Simulation summary

| Crystal | Symmetry | Theory | Remark | top zone-centre optical mode [cm^-1] | lab value |
|---|---|---|---|---|---|
| monoclinic Ba$_{2}$Mn(OH)$_{6}$ | P2$_{1}$/c, no. 14 | r²SCAN+U | without LO-TO splitting | 3715 | - |
| orthorhombic BaYCuS$_{3}$ | Cmcm, no. 63 | r²SCANh | without LO-TO splitting | 320 | - |
| orthorhombic La$_{2}$ZnO$_{4}$ | Cmce, no. 64 | r²SCANh | without LO-TO splitting | 688 | - |
| monoclinic nickel tungsten oxide | - | r²SCAN+U | without LO-TO splitting | 893 | highest zone-centre phonon = 890 cm⁻¹ (wolframite, monoclinic P2/c, powder, Raman spectroscopy) |
| orthorhombic Mg$_{2}$CdSe$_{3}$ | Cmc2$_{1}$, no. 36 | r2SCAN | without LO-TO splitting | 288 | - |
| monoclinic K$_{4}$NaNb$_{5}$O$_{15}$ | Pm, no. 6 | r²SCANh | without LO-TO splitting | 911 | - |
| Ca2Ni3O8 | C2/m | r2SCAN | without LO-TO splitting | 681 | - |
| Al2CO | R-3m | r2SCAN | without LO-TO splitting | 786 | - |
| orthorhombic AgSbSiO$_{5}$ | Pnna, no. 52 | r²SCAN0 | without LO-TO splitting | 1095 | - |
| rhombohedral Ba$_{2}$Zr$_{7}$O$_{16}$ | R$\bar{3}$, no. 148 | HSE06 | without LO-TO splitting | 769 | - |
| rhombohedral GdCuO$_{3}$ | R$\bar{3}$c, no. 167 | r²SCAN+U | without LO-TO splitting | 618 | - |
| hexagonal Zn$_{2}$TiON$_{2}$ | P6$_{3}$mc, no. 186 | r2SCAN | without LO-TO splitting | 777 | - |
| monoclinic NaCaTiTaO$_{6}$ | Pc, no. 7 | r²SCANh | without LO-TO splitting | 896 | - |
| K2NaInP2 | Ibam | HSE06 | without LO-TO splitting | 273 | - |
| monoclinic calcium indium oxide | P2$_{1}$/c, no. 14 | r²SCANh | without LO-TO splitting | 703 | - |
| InAl2As3 | P3m1 | r²SCANh | without LO-TO splitting | 378 | - |
| tetragonal BST 50/50 | P4mm, no. 99 | r²SCANh | without LO-TO splitting | 798 | - |